Crystal; Space group; Case; experimental value; Functional; Result
hexagonal lanthanum sesquioxide; -; -3% equibiaxial strain in (0001); -; PBEsol; "hole mass (harmonic mean over directions) 1.251 m_e; energy relative to the unstrained cell 23.37 meV/atom; mean in-plane stress, positive in tension -7.953 GPa"
ordered PdNiGe0.75Si1.25; Pm, no. 6; -; -; MACE-MPA-0 (machine-learned potential); volume 14 Å³/atom
LaTaP2Cl2; R-3m, no. 166; -; -; RPBE; energy of formation -0.6 eV/atom
CdZn2Sb2; P-3m1, no. 164; -; -; r2SCAN; volume 24 Å³/atom
rutile (titanium(IV) oxide); -; under biaxial strain of +3.6% in the (001) plane, other dimensions fixed; -; Buckingham (force field); "energy relative to the unstrained cell 40.01 meV/atom; mean in-plane stress, positive in tension 15.92 GPa"
osmium(VI) oxide (OsO3); Pm-3m, no. 221; -; -; PET-OMAD-S (machine-learned potential); volume 13 Å³/atom
face-centered cubic cobalt metal; -; -; net moment 1.75 μB/atom (extrapolated to 0 K, by extrapolation from cubic alloys); RPBE; net moment 1.7 μB/atom
La3PbVO8; Cmcm, no. 63; -; -; r2SCAN; largest spin moment on one atom 0.000 μB
ordered Ge0.25Si0.75; Pmn2_1, no. 31; -; -; SevenNet-0 (machine-learned potential); volume 21 Å³/atom
ZnSiN2; R3m; -; -; PBEsol; "lattice constant a 3.058 Å; lattice constant c 15.49 Å; density 4.822 g/cm³; mean distance to the nearest neighbour 1.779 Å; shortest distance from N to its first shell of neighbours 1.654 Å; longest distance from N to its first shell of neighbours 2.093 Å"
Co2PtPd5; P4/mmm, no. 123; -; -; PBEsol; net moment 0.7 μB/atom
CuAu-ordered GaP0.5As0.5; -; -; -; PET-OMat-S (machine-learned potential); volume 22 Å³/atom
Li8RhO6; P6_3cm, no. 185; -; -; MACE-MPA-0 (machine-learned potential); bulk modulus 76 GPa
VFe2Be; Fm-3m, no. 225; lattice parameters set to VFe2Al values; -; PBEsol; "mean distance to the nearest neighbour 2.442 Å; mean distance from the Be site to its 8 nearest neighbours 2.442 Å"
8H-carborundum; -; -; band gap 2.86 eV (8H, indirect, exciton gap); LDA; calculated band gap 1.8 eV
Ga3As2Sb; Pm, no. 6; -; -; MACE-MPA-0+D3(BJ) (machine-learned potential); volume 25 Å³/atom